DFT results

ordered Sn<sub>0.5</sub>Ge<sub>0.5</sub>Sb<sub>2</sub>Te<sub>4</sub>, 2D sheet by DFT (r2SCAN) (remark: doubtful: it includes the strain energy of another functional's geometry) → formation energy -0.12 eV/atom
Pt<sub>2</sub>Sb<sub>2</sub>Y (space group I4/mmm) by PET-OMat-S (machine-learned potential) → formation energy -0.57 eV/atom
lead niobate (space group R3), (0001) in-plane biaxial strain of +1% by PBE0@PBE → calculated band gap 5.14 eV
CuAu-I ordered GaInAs2 (space group P-4m2), at 1.5 GPa by DFT (PBEsol) (remark: without LO-TO splitting) → highest zone-center phonon frequency 247 cm-1
Ag<sub>3</sub>FeK<sub>2</sub>O<sub>4</sub> (space group Ibam) by DFT (r2SCAN) → net magnetic moment 0.00 μB/atom
B<sub>2</sub>InN<sub>2</sub>Sb (space group Cm) by PBE+D4 → volume 15.5 Å³/atom
Heusler AuCuZn<sub>2</sub> by DFT (PBEsol) → lowest optical phonon at the zone centre (negative if imaginary) 105.8 cm⁻¹
AuCuSn<sub>8</sub> (space group C222), (001) in-plane biaxial strain of +1% by DFT (PBE) (remark: doubtful) → mean in-plane stress, positive in tension 0.952 GPa
Ba<sub>3</sub>HfO<sub>7</sub>Zr (space group I4mm) by MACE-MPA-0 (machine-learned potential) → formation energy -3.33 eV/atom
IrPd<sub>3</sub> (space group P-6m2), pressurized to 4 GPa by DFT-LDA → volume 13.9 Å³/atom
ordered PbZr<sub>0.5</sub>Ti<sub>0.5</sub>O<sub>3</sub> (space group Pmm2), -1.5% uniaxial deformation along [010] by DFT (PBEsol) → volume 13.6 Å³/atom
Bi<sub>2</sub>GeSb<sub>2</sub>Te<sub>7</sub> (space group P3m1), (0001) in-plane biaxial strain of +1.5% by HSE06@PBE (remark: doubtful: the step to a band edge, which was taken from another method's bands, may not hold here) → calculated band gap 0.37 eV
Ga4SeS3 (space group P3m1), +1.5% biaxial strain in the (0001) plane by r2SCAN+D3(BJ) → mean electron effective mass 0.20 m_e
CuPt-ordered Ga<sub>0.5</sub>Al<sub>0.5</sub>As (space group R3m) by PBE+D3(BJ) → volume 22.9 Å³/atom
AgMo (space group Cmmm), +2% strain along the [001] axis, no transverse cell relaxation by PET-OMAD-S (machine-learned potential) (remark: without LO-TO splitting) → highest zone-center phonon frequency 194 cm-1
AlGa3O6 (space group Cm) by PBE0@PBE → calculated smallest direct gap 5.253 eV; vs expt.: Al0.5Ga1.5O3 (alloy, monoclinic beta, C2/m): band gap 5.15 eV (film, XPS energy loss onset)